Calculated properties

compound  symmetry  case  functional  remark  theoretical minimum direct band gap [eV]  experiment
Sc₄In₃YN₈  Pm  under biaxial strain of +0.8% in the (001) plane  PBEsol  -  1.002  -
tetradymite-type Bi₂SeTe₂  -  -  HSE06  -  0.506  band gap = 0.3 eV
Ga₃P₂N  Cc  +3% uniaxial deformation along [100], cell otherwise fixed  HSE06@PBE  -  1.657  -
famatinite Ga₃AlAs₄  -  +3% uniaxial deformation along [100]  HSE06@PBE  -  1.301  Ga0.75Al0.25As (alloy, F-43m): band gap = 1.81 eV (film, 300 K, direct, reflectivity)
zinc silicon nitride (ZnSiN₂)  P3m1  -  LDA  -  0.844  -
SrTaNO₂  Pmm2  -  HSE06+D3(BJ)  doubtful: the step to a band edge, which was taken from another method's bands, may not hold here  1.955  SrTaNO2 (tetragonal perovskite, I4/mcm): band gap = 2.1 eV (powder, diffuse reflectance)
PbCdF₄  P4/mmm  +1.5% uniaxial deformation along [110]  HSE06@PBE  -  5.048  -
Pb₂TiSnO₆  Fm3̄m  +2% uniaxial deformation along [110]  PBE  -  2.535  -
SrBaHfZrO6  P4/mmm  -  LDA  -  3.503  -
Na₈Ti₃SnO₁₂  C2  at p = 4 GPa  HSE03  -  4.545  -
ScIn3N4  Pm-3m  -1.5% biaxial strain in the (001) plane  PBE+D2  -  0.969  -
WMoS₃Se  P3m1  under biaxial strain of -3% in the (0001) plane  LDA  -  1.566  -
Y₃AlO₆  R3  under biaxial strain of +0.8% in the (0001) plane  HSE06@PBE  -  6.295  -
SiGe  Pm  -  HSE06  -  1.221  -
14H-SiC  P3m1  -0.8% biaxial strain in the (0001) plane  PBE+D3(BJ)  -  2.899  unstrained SiC (cubic, F-43m): smallest direct gap = 6.0 eV (300 K)
MnTe  P63/mmc  -  SCAN  doubtful: the gap is so narrow that the bands may be crossed or inverted  0.670  MnTe (NiAs type, P63/mmc): smallest direct gap = 1.3 eV (approximate)
LuHgAlC₂  P4̄m2  -  optB88-vdW  -  0.889  -
Be₂SeS  P4̄m2  -  HSE06@PBE  -  3.648  -
Ba₂ZrTiO₆  I4mm  with the lattice vectors of Pb₂ZrTiO₆  revPBE  -  2.465  -
Be₂Cd₂Se₃Te  P3m1  -  HSE06@PBE  -  2.027  -
Sr2HfSnO6  I4/m  +1% uniaxial strain along [110]  HSE06@PBE  -  6.293  -
Na2Te  P63/mmc  -  HSE06  -  1.671  -
1T-tin(IV) sulfide  -  under biaxial strain of -0.5% in the (0001) plane  HSE06@PBE  -  2.688  unstrained SnS2 (CdI2 type (C6), P-3m1): smallest direct gap = 2.88 eV (direct transition, optical absorption)
2H-tungsten(IV) selenide  -  at p = 6 GPa  optB88-vdW  -  1.595  WSe2 (P63/mmc) at ambient pressure: smallest direct gap = 1.62 eV (spectroscopic ellipsometry)